First-principles data

| Crystal | Symmetry | System | lab value | Functional | Result |
|---|---|---|---|---|---|
| zinc-blende cadmium selenide | - | +1% biaxial strain parallel to (001) | unstrained CdSe (sphalerite, F-43m): band gap = 1.7 eV (300 K, direct) | PBEsol0 | computed band gap 1.78 eV |
| B2 TiAu | Pm-3m | - | TiAu (orthorhombic Pmma): ordered moment = 0.15 μB (for Ti, neutron diffraction) | PBE | elastic constant C12 126.7 GPa; elastic constant C44 66.73 GPa; largest local magnetic moment (spin contribution) 0.725 μB; Hill-averaged Poisson ratio 0.384 |
| SrSnHf2O6 | P4/mmm | - | - | PBE | incompressibility 165 GPa |
| 1T-TaSe2 | P-3m1 | -1% biaxial strain in the (0001) plane | unstrained TaSe2 (P63/mmc): volume = 21.58 Å³/atom (diffraction) | LDA | volume per atom 20.1 Å3/atom |
| Bi1 Nb1 O6 Sr2 | P4/mmm, #123 | - | - | PBE | density 6.105 g/cm³; nearest-neighbor distance averaged over all atoms 2.246 Å; a-axis length 4.280 Å; c-axis lattice parameter 8.512 Å; avg. NN distance at the Sr site (12 neighbors) 3.023 Å |
| Pb2 Se3 Zn1 | P3m1, #156 | - | - | rev-vdW-DF2 | effective mass of electrons 0.41 m₀ |
| ordered Ba0.5Sr0.5FCl | R-3m, #166 | - | - | HSE06@PBE | computed band gap 6.04 eV |
| wurtzite InN | P63mc | +2.4% biaxial strain in the (0001) plane, other dimensions held | - | GFN1-xTB (tight binding) | elastic strain energy 10.35 meV atom⁻¹; mean in-plane stress σ∥ (positive = tensile) 3.755 GPa |